Calculated properties

BaSi₆N₈ in Imm2, -1% (100) biaxial strain; MACE-MPA-0 (machine-learned potential); elastic strain energy 2.519 meV atom⁻¹; average in-plane stress (tensile positive) -3.309 GPa
PtSnSe₄, two-dimensional (2D) nanosheet, +2% equibiaxial in-plane strain; optB88-vdW; IP 5.91 eV
Sb₂Te in Cmce, 6 GPa; PBEsol; lattice parameter along the a axis 4.271 Å; cell parameter along the b axis 13.10 Å; c lattice constant 11.26 Å; mass per unit volume 7.825 g/cc; mean nearest-neighbour distance 2.855 Å; mean bond length between the Te site and its 5 nearest neighbours 3.040 Å
AlFe₂Co₄Ge in P4/nmm; PET-OMat-S (machine-learned potential); K0 188 GPa
NbAlCr₂Se₆ in R3, -0.75% (0001) biaxial strain; revPBE; DOS near EF (about ±0.2 eV) 0.286 states/eV per atom; near-EF spin polarization -74.69 %; largest local spin magnetic moment μ_spin 2.541 μ_B
FeNaO₂ in C2/m, +2% (001) biaxial strain; HSE06; net spin moment 0.00 Bohr magnetons per atom [observed: unstrained FeNaO2 (R-3m): saturation moment per atom 1.25 μB (in a saturating field, pulsed-field magnetization to 25 T)]
TiS2 in P-3m1, on the lattice of TiSe2; r2SCAN+rVV10 (remark: without LO-TO splitting); maximum zone-center phonon frequency (no LO-TO splitting) 341 cm⁻¹
AlW in P6̄m2; AM05; V/N 15.2 Å3/atom
GaZnHgSb₂ in P2/m; PBE; mass per unit volume 7.205 g/cc; mean nearest-neighbour distance 2.880 Å; lattice parameter along the a axis 4.436 Å; cell parameter along the b axis 4.248 Å; c lattice constant 7.407 Å; ∠(a, c) of the conventional cell 107.0 °
Sc2GaAlO6 in P-6m2; SevenNet-l3i5+D3(BJ) (machine-learned potential); E_f -3.06 eV atom⁻¹
Al₂PSb in R3m; PBE; lattice parameter along the a axis 4.139 Å; c lattice constant 20.39 Å; mass per unit volume 3.403 g/cc; mean nearest-neighbour distance 2.468 Å; minimum first-shell coordination distance d_min of Al 2.390 Å; distance from Al to its farthest first-shell neighbor 2.677 Å
MgGeN₂ in R3m; PBE; V/N 12.3 Å3/atom